compound; symmetry; case; method; remark; result; measured
ZnO2; Pa-3; -4.5% biaxial strain in the (001) plane; HSE; -; calculated bandgap 4.32 eV; ZnO2 (Pa-3): band gap 4.5 eV (nanostructure, optical measurement)
Hf₃S₃Se₂Te; #156; ε_biax = +0.75% in the (0001) plane; LDA; -; "DOS within ~0.2 eV of E_F 0.187 states/eV per atom; total energy per atom referenced to zero strain 0.812 meV atom⁻¹; ⟨σ_∥⟩ (tension positive) 1.008 GPa"; -
ScSbMn2O6; R3; -; r²SCAN; not the ground state; formation enthalpy -2.32 eV per atom; -
Zn6S2Se3Te; P3m1; -; PET-OMat-S (machine-learned potential); without LO-TO splitting; maximum zone-center phonon frequency (no LO-TO splitting) 311 cm^-1; -
InCu₂Au; #123; -; HSE; -; calculated bandgap 0.00 eV; -
BiAg₅Ba₂Se₃S₃; #8; -; BEEF-vdW; -; formation enthalpy -0.77 eV per atom; -
CdMgSi₂As₄; #82; uniaxially strained by +1.2% along [110]; HSE; -; calculated bandgap 1.81 eV; -
Cr₂ZrSiC₄; #156; -; TPSS; -; atomic volume 11.7 A^3/atom; -
iron diphosphide (FeP₂); #71; -; PET-OMat-S (machine-learned potential); -; atomic volume 12.8 A^3/atom; -
IrAsS; P213; on the lattice of IrSbS; HLE17; -; calculated bandgap 1.18 eV; -
MgSiSb2; Cm; -; GGA-PBEsol; -; DOS within ~0.2 eV of E_F 0.116 states/eV per atom; -
rhombohedral lanthanum ferrite; -; uniaxially strained by -3% along [0001]; PBEsol+SOC; -; net spin moment 0.69 μ_B/atom; unstrained LaFeO3 (orthorhombic perovskite, Pnma): saturation moment per atom 0.0088 μB (single crystal, in a saturating field, weak ferromagnetic moment of canted antiferromagnet)
SnZr₄C₂Se; #187; -; MACE-MPA-0 (machine-learned potential); -; minimum optical phonon frequency ω_min at the Γ point (imaginary modes negative) 70.12 cm^-1; -
laitakarite (Bi₄Se₃); -; -; GFN1-xTB (tight binding); without LO-TO splitting; maximum zone-center phonon frequency (no LO-TO splitting) 190 cm^-1; -
MoSrAsO₆; #149; -; r²SCAN; -; atomic volume 13.4 A^3/atom; -
Pb₂CaF₆; #71; same cell size and shape as SrPb₂F₆; GGA-PBEsol; -; calculated smallest valence-to-conduction band gap at the same k-point 4.617 eV; -
zinc-blende CdTe; F-43m; -; r²SCAN; -; atomic volume 35.2 A^3/atom; volume 34.01 Å³/atom (diffraction)
AgSrSeCl; #129; -; PET-OMAD-S (machine-learned potential); -; atomic volume 23.1 A^3/atom; -
Ga₅N₂P₃; #44; -; PET-OMAD-S (machine-learned potential); -; "G_VRH 57.68 GPa; VRH-averaged elastic modulus E 145.7 GPa; ν_H 0.263; estimated Vickers hardness (empirical correlation) 8.709 GPa; speed of sound (longitudinal, polycrystalline) 6.086 km/s; transverse sound velocity v_t of the polycrystalline aggregate 3.452 km/s"; -
NiMo; #51; -; HSE; -; "DOS within ~0.2 eV of E_F 0.615 states/eV per atom; average Fermi velocity 4.202 10⁵ m/s"; -
RhNi₃Ta₂; #166; -; GGA-PBEsol; doubtful: the average over energy may be far from the value at the Fermi level itself, and can even change the other way; DOS within ~0.2 eV of E_F 1.146 states/eV per atom; -
Sr2Ir2AlSi; P4mm; -; LAK; -; atomic volume 23.9 A^3/atom; -
NiMoAlTi; #35; -; EAM (force field); doubtful: the cell is unstable against strain in DFT; B_0 116 GPa; -
Sn₂Ge₃SeTe₄; #160; -; r²SCAN+rVV10; -; formation enthalpy -0.16 eV per atom; -
ZnCoRuHf; #216; same cell size and shape as HfRuCoAl; HSE; -; net spin moment 0.23 μ_B/atom; -
Nb₅Ta₂Ti; #139; -; HISS+SOC; -; calculated bandgap 0.00 eV; -
PNO; #9; -; r²SCAN; -; calculated smallest valence-to-conduction band gap at the same k-point 6.327 eV; -
Ag₂Au₂ZrScMg₂; #115; -; GGA-PBEsol; -; formation enthalpy -0.48 eV per atom; -
Hf₃GeC; #63; same cell size and shape as Hf₃SiC; HSE; -; calculated bandgap 0.00 eV; -
K2NbRuO6; P4/mmm; -; MACE-MPA-0 (machine-learned potential); without LO-TO splitting; maximum zone-center phonon frequency (no LO-TO splitting) 751 cm^-1; -
TiY₃O; #221; -; OFR2; -; "DOS within ~0.2 eV of E_F 1.096 states/eV per atom; DOS spin polarization near E_F -1.62 %; highest spin moment of any atom 1.178 Bohr magnetons"; -
Ba4P2S; Cmce; -; r²SCAN; -; formation enthalpy -1.41 eV per atom; -